Experiment gives YScO3 (phase not stated) a band gap of 5.8 eV (film, co-sputtered on Ge). DD-RSH-CAM gives the Cd_Sc defect in orthorhombic perovskite YScO₃ (1 in every 8 substituted) a calculated widest gap near the Fermi level of 5.377 eV, a calculated gap between filled and empty levels of 1.186 eV, a net spin moment of the cell of 1 μB and a largest spin moment on one atom of 0.331 μB.
r²SCAN predicts that the V_Se (q = 0) defect in Cd₃Zn₃S₄Se₂ (space group P4̄m2) (24-site supercell) has a calculated widest gap near the Fermi level of 1.500 eV and a calculated gap between filled and empty levels of 1.500 eV.
As measured, undoped LiTaO3 (R3c) has a band gap of 4.7 eV. HSE predicts that Rh substituting for Li in ferroelectric LiTaO3 (space group R3c) (1 in 8) has a calculated widest gap near the Fermi level of 2.522 eV, a calculated gap between filled and empty levels of 2.522 eV, a net spin moment of the cell of 2 μB and a largest spin moment on one atom of 1.673 μB.
HSE gives the As_Sb defect (site 1 of 2) in In₆AlP₅Sb₂ (space group P1) (1 in every 4 substituted) a calculated widest gap near the Fermi level of 0.888 eV and a calculated gap between filled and empty levels of 0.888 eV.
HISS predicts that Ga substituting for Mg in MgVO3 (space group Cmcm) (1 in 6) (remark: doubtful) has a calculated widest gap near the Fermi level of 2.841 eV.
Measurements on undoped MgSe (zinc blende, F-43m) find a band gap of 4.05 eV (300 K). r²SCAN predicts that Te substituting for Se in zinc-blende MgSe (space group F-43m) (1 in 27) has a calculated widest gap near the Fermi level of 3.132 eV and a calculated gap between filled and empty levels of 3.132 eV.
CAM-B3LYP+SOC gives SnGe₁₀Si (space group P3m1) a calculated widest gap near the Fermi level of 2.157 eV and a calculated gap between filled and empty levels of 2.157 eV.
HSE gives the I_Te defect in ordered GeS₀.₅Se₀.₂₅Te₀.₂₅ (space group Cc) (1 in every 4 substituted) a calculated widest gap near the Fermi level of 0.951 eV and a calculated gap between filled and empty levels of 0.000 eV.
HSE predicts that the v_Se (q = 0) defect in a sheet of VSe₂H (48-site supercell) has a calculated widest gap near the Fermi level of 1.057 eV and a calculated gap between filled and empty levels of 1.057 eV.
SCAN0 gives Hg3Zn5S4Se4 (space group Pm) a calculated widest gap near the Fermi level of 2.162 eV and a calculated gap between filled and empty levels of 2.162 eV.
HSE predicts that the Rb_Cs defect in CsHO (space group Pnma) (1 in every 16 substituted) has a calculated widest gap near the Fermi level of 5.223 eV and a calculated gap between filled and empty levels of 5.223 eV.
HISS gives the Ga_Ge defect in Ca₂GeO₄ (space group Fddd) (1 in every 6 substituted) a calculated widest gap near the Fermi level of 4.987 eV, a calculated gap between filled and empty levels of 0.599 eV, a net spin moment of the cell of 1 μB and a largest spin moment on one atom of 0.226 μB.
PBEsol0 predicts that PbCd2Te3 (space group P1) has a calculated widest gap near the Fermi level of 2.029 eV and a calculated gap between filled and empty levels of 2.029 eV.
evGW0@r2SCAN predicts that the Oᵢ (q = 0) defect in pinchite (Hg₅O₄Cl₂) (44-site supercell) has a calculated widest gap near the Fermi level of 1.426 eV and a calculated gap between filled and empty levels of 1.426 eV.
Measurements on ZnTe (F-43m) find a band gap of 2.26 eV. DD-RSH-CAM predicts that ZnTe (space group F-43m) has a calculated widest gap near the Fermi level of 2.578 eV and a calculated gap between filled and empty levels of 2.578 eV.
HSE predicts that O substituting for S (site 4 of 4) in K4PdP2S8 (space group P-1) (1 in 16) has a calculated widest gap near the Fermi level of 2.835 eV and a calculated gap between filled and empty levels of 2.835 eV.
B3LYP gives S substituting for O (next to 6 Ca) in Ca3MgO4 (space group P4/mmm) (1 in 16) a calculated widest gap near the Fermi level of 5.445 eV and a calculated gap between filled and empty levels of 5.445 eV.
DFT-LDA predicts that the Ge_Al defect in Al₂Te₅ (space group C2/m) (1 in every 10 substituted) has a calculated widest gap near the Fermi level of 0.635 eV and a calculated gap between filled and empty levels of 0.000 eV.
r²SCAN gives a neutral Ni vacancy in HNiOF (space group R3m) (28-atom cell) a calculated widest gap near the Fermi level of 2.214 eV and a calculated gap between filled and empty levels of 0.089 eV.
HSE predicts that MgSn₂O₅ (space group Cmc2₁) has a calculated widest gap near the Fermi level of 3.683 eV and a calculated gap between filled and empty levels of 3.683 eV.
In experiments on undoped AgInSe2 (I-42d), the band gap is 1.18 eV. r²SCAN predicts that a substitutional beryllium impurity at the silver site in chalcopyrite AgInSe2 (space group I-42d) (1 of 8 replaced) has a calculated widest gap near the Fermi level of 0.387 eV and a calculated gap between filled and empty levels of 0.000 eV.
HSE predicts that SnSi3 (space group P1) has a calculated widest gap near the Fermi level of 0.839 eV and a calculated gap between filled and empty levels of 0.839 eV.
HSE06+D3(BJ) predicts that the V_Se (q = 0) defect (next to 3 Bi) in Ba₂Bi₂Se₅ (space group P3̄m1) (36-site supercell) has a calculated widest gap near the Fermi level of 0.711 eV and a calculated gap between filled and empty levels of 0.711 eV.
B1WC predicts that the Se_Cd defect in stannite-type Cu₂CdGeTe₄ (1 in every 4 substituted) has a calculated widest gap near the Fermi level of 0.864 eV and a calculated gap between filled and empty levels of 0.864 eV.